formula; space group; system; measured; method; remark; result
InAl3P2SbAs; Amm2; at 1.5 GPa; -; DFT-r2SCAN; -; V/N 23.9 Å³/atom
ScRh2Cu; P4/mmm; -; -; DFT-r2SCAN; -; V/N 14.3 Å³/atom
InB3N4; P-4m2; -; -; HISS; -; calculated band gap 3.47 eV
Mo3Nb; Cmcm; same cell size and shape as Ta3Nb; -; r2SCAN-L; -; average DOS within approximately ±0.2 eV of the Fermi level 0.529 states/eV per atom
GeSi5; P3m1; -; -; DFT-r2SCAN; -; calculated minimum direct energy gap 1.779 eV
CsH2N; P1; -; CsH2N (P4/nmm): formation enthalpy -118.4 kJ/mol (powder, 298.15 K, National Bureau of Standards selected thermochemical value); DFT (LDA); doubtful: it includes the strain energy of another functional's geometry; ΔHf -0.51 eV per atom
Ca6Se3O2; C2/m; biaxial ε∥ = -1%, (001) plane; -; DFT-HSE06; -; calculated band gap 0.59 eV
CaCdO2; Pnma; -; -; r2SCAN+D4; without LO-TO splitting; highest Γ-point phonon frequency 604 1/cm
Ti2Cu3Ga; R-3m; -; -; DFT-r2SCAN; -; total magnetic moment per atom 0.50 μ_B/atom
MoW2N3; Cm; -; -; HISS+SOC; -; calculated band gap 0.00 eV
TaInS2; P-6m2; -; -; DFT-PBEsol; -; "average DOS within approximately ±0.2 eV of the Fermi level 0.320 states/eV per atom; average electron speed at the Fermi level 5.044 10⁵ m/s; direction-averaged Drude plasma frequency 3.502 eV; basal-plane Drude plasma energy ħω_p 3.741 eV; c-axis unscreened plasma energy 2.967 eV; ρ0λ averaged over transport directions 23.10 10⁻¹⁶ Ω m²"
LiMgGaO3; Imm2; -; -; rSCAN; doubtful; orientationally averaged effective hole mass (harmonic average) 1.562 m_0